At the r²SCAN level, CoCuC8N12 [Cmmm, orthorhombic] (remark: not the ground state; doubtful) shows a magnetization M of 0.10 μB per atom.
At the r²SCAN level, a film with its surfaces parallel to the (100) planes of LaAg4Al2 (about 10 Å thick (on the ordered crystal's own axes)) shows a calculated electronic band gap of 0.00 eV.
At the PET-MAD-S 1.6 (machine-learned potential) level, BaMgCu2 [P6_3/mmc, hexagonal] shows a min. optical phonon freq. at Γ (imag. as negative) of 38.02 1/cm.
According to r²SCAN, the (0 1 0) surface plane of anticotunnite lithium oxide (6.2 Å film) has an E_surf of 0.87 J m⁻².
At the LAK level, RbSrCl2Br [P4/mbm, tetragonal] shows a calculated smallest valence-to-conduction band gap at the same k-point of 5.261 eV.
According to PBEsol, the (0 1 0) surface plane of CaCuBi [Pnma, orthorhombic] (11.5 Å film) has an E_surf of 0.77 J m⁻².
According to r²SCAN+D3(BJ), a sheet of Pd5BiSe2 [I4/mmm] (3 layers) has an average nearest-neighbour interatomic distance of 2.570 Å, a distance between the outermost atomic planes of 24.08 Å and a mean interlayer d-spacing of 8.696 Å.
According to PBEsol, LaPt3Al2 [Cmcm, orthorhombic] has a DOS within ~0.4 eV of EF of 0.451 states/eV per atom.
According to PBEsol, zirconium incorporated on the niobium sublattice (site 2 of 4) in TiTaNb6 [Amm2, orthorhombic] (1 in 24) has a DOS within ~0.4 eV of EF of 1.435 states/eV per atom.
According to HSE06, ordered Cd0.8Hg0.2Te [I-4m2, tetragonal] has a calculated electronic band gap of 1.12 eV. When Cd0.8Hg0.2Te (alloy, F-43m) is measured, the band gap is 1.05 eV (300 K, optical transmission).
According to HISS, In8Te2Se3S3 [Cm, monoclinic] has a me* of 0.15 m0.
At the rVV10 level, a neutral tellurium-on-sulfur antisite (site 3 of 4) in Pt5S4Se3Te3 [P3m1, trigonal] (45-atom cell) shows a DOS within ~0.4 eV of EF of 0.322 states/eV per atom.
According to HSE06, a neutral In vacancy (site 1 of 4) in RhIn5 [Pmma] (24-atom cell) has a DOS within ~0.4 eV of EF of 0.368 states/eV per atom.
At the SevenNet-l3i5+D3(BJ) (machine-learned potential) level, a neutral interstitial fluorine atom in MgHgZnSe3 [P3m1, trigonal] (24-atom cell, from the pure elements) shows a formation energy of -3.18 eV.
At the r²SCAN+SOC level, the (1 1 0) surface plane of Ba4MgIn [P4/mmm, tetragonal] (12.0 Å film) (remark: doubtful) shows a DOS within ~0.2 eV of EF of 1.090 states/eV per atom.
According to PBEsol, phosphorus incorporated on the nitrogen sublattice in dicalcium nitride (Ca2N) [R-3m, rhombohedral] (1 in 16) has a DOS within ~0.4 eV of EF of 0.323 states/eV per atom.
At the vdW-DF-cx level, the (1 1 0) surface plane of Y4Au3Zn [P4/mmm, tetragonal] (7.5 Å film) shows a work function φ of 2.83 eV.
At the HISS level, palladium incorporated on the cobalt sublattice in LaCoAl [Pbcm, orthorhombic] (1 in 8) (remark: doubtful: it relaxed to a cell whose proportions differ from the given one's by over 8%) shows a DOS within ~0.4 eV of EF of 0.338 states/eV per atom.
According to HSE06, the (1 0 0) surface plane of La2Pd2In [P4/mbm, tetragonal] (3.9 Å film) (remark: doubtful: it includes the strain energy of another functional's geometry) has an E_surf of 1.10 J m⁻².
According to r²SCAN+D3(BJ)-ATM, a nanosheet of sodium hexachlorozirconate (Na2ZrCl6) [R-3, rhombohedral] (2 layers) (remark: doubtful: the result may have an error that comes from the set-up or the analysis) has a me* of 2.76 m0.
At the PBEsol+DMFT level, Fe substituting for Zn in ZnO2 [Pa-3] (6.25% Fe) shows a highest long-lived on-site d-electron moment in the paramagnetic (PM) phase of 3.847 Bohr magnetons and a largest instantaneous d-shell magnetic moment of 3.872 Bohr magnetons.
At the PBEsol level, the (11-20) surface plane of Zn5S2SeTe2 [R3m, rhombohedral] (6.0 Å film) shows a calculated smallest valence-to-conduction band gap at the same k-point of 2.149 eV.
According to HSE06, copper incorporated on the indium sublattice (site 3 of 3) in In7Te10 [R32, rhombohedral] (1 in 14) has a lattice parameter a of 15.48 Å, a length of lattice vector c of 18.96 Å, a mean dopant-site bond length (CN = 4) of 2.664 Å and a volumetric strain based on volume per atom of 0.656 %.
At the HSE06 level, antimony incorporated on the germanium sublattice in Zr2TiGeO8 [P2, monoclinic] (1 in 4) (remark: doubtful: two programs disagree under PBEsol) shows a substitutional energy of 1.92 eV.
According to HSE06, barium incorporated on the cesium sublattice in Cs2NiP2S6 [P2_1/c, monoclinic] (1 in 8) (remark: doubtful) has a calculated largest eigenvalue gap in the neighborhood of the Fermi level of 1.729 eV.
At the r²SCAN level, Mg2Ir2Si [P4/mbm] shows a lattice parameter a of 6.103 Å and a length of lattice vector c of 4.357 Å.
At the rev-vdW-DF2 level, the (11-20) surface plane of V2CSn MAX phase [P6_3/mmc, hexagonal] (6.2 Å film) shows a work function φ of 4.12 eV.
At the r²SCAN level, silver thioarsenate (Ag3AsS4) [I-42m, tetragonal] (remark: doubtful) shows a directionally averaged hole effective mass (harmonic mean) of 0.917 m0.
At the r²SCAN level, HgGa2S2Se2 [P1, triclinic] shows a lattice parameter a of 5.682 Å, a unit cell dimension b of 5.720 Å and a length of lattice vector c of 6.591 Å.
According to DD-RSH-CAM, titanium incorporated on the bismuth sublattice in LaBiAl2O6 [Imm2, orthorhombic] (1 in 4) has a calculated largest eigenvalue gap in the neighborhood of the Fermi level of 5.124 eV, a calculated HOMO-LUMO gap of 5.124 eV, a total spin moment ms of the cell of 1 Bohr magnetons and a maximum spin magnetic moment on a single atom of 0.784 Bohr magnetons.
According to TM, sulfur incorporated on the phosphorus sublattice (next to 3 Ti and 3 V) in TiV3C2P2 [P3m1, trigonal] (1 in 8) has a DOS within ~0.4 eV of EF of 0.414 states/eV per atom.
According to HSE06, Co6BGe2 [P-62m, hexagonal] (remark: doubtful: the cells may be in different spin or electronic states, so their differences needn't come from the stated change) has a DOS within ~0.4 eV of EF of 0.268 states/eV per atom, a spin polarization near EF of -31.92 % and a maximum spin magnetic moment on a single atom of 1.599 Bohr magnetons.